Computed values

[GGA-PBE] LaTi2Al20 in Fd-3m: volume = 17.5 A^3/atom; vs measured: volume = 17.52 Å³/atom (298 K, diffraction)